First-principles data

formula & space group & system & functional & remark & result & lab value \\
\hline
Al2As3Ga & Imm2 & neutral native Al interstitial, 30-atom host supercell & DFT (PBEsol) & - & computed largest energy gap near the Fermi level 0.386 eV; computed E_LUMO − E_HOMO 0.000 eV & - \\
HfO8Ti3 & C222 & - & HSE03 & - & computed largest energy gap near the Fermi level 3.580 eV; computed E_LUMO − E_HOMO 3.580 eV & - \\
WMoO6 & P4/n & neutral Mo-on-W antisite, 32-atom cell & DFT (PBEsol) & - & computed largest energy gap near the Fermi level 0.670 eV; computed E_LUMO − E_HOMO 0.670 eV & - \\
InN7Sc6 & C2/m & neutral Sc monovacancy (site 3 of 3), 42-atom host supercell & r2SCAN meta-GGA & - & computed largest energy gap near the Fermi level 1.180 eV; computed E_LUMO − E_HOMO 0.000 eV & - \\
6H-CSi & - & - & r²SCANh & - & computed largest energy gap near the Fermi level 3.018 eV; computed E_LUMO − E_HOMO 3.018 eV & band gap = 3.02 eV (6-layer polytype, optical) \\
C & - & substitutional P in a sheet, substitution level 1/32 & DFT-LDA & doubtful: the moment doesn't fit the electron count, so bands are partly filled on this k-mesh & computed largest energy gap near the Fermi level 0.475 eV; computed E_LUMO − E_HOMO 0.025 eV & - \\
BaSrPI & R3m & - & DFT (PBEsol) & - & computed largest energy gap near the Fermi level 1.332 eV; computed E_LUMO − E_HOMO 1.332 eV & - \\
CdMnTe2 & Cm & neutral Te monovacancy (next to 3 Cd and 1 Mn), 32-atom host supercell & PBEsol0 & - & computed largest energy gap near the Fermi level 2.051 eV; computed E_LUMO − E_HOMO 2.051 eV; total magnetization of the cell 0.000 μB; largest on-site spin moment 4.452 μB & undoped CdMnTe2 (alloy, F-43m): band gap = 2.1 eV (293 K, optical absorption edge) \\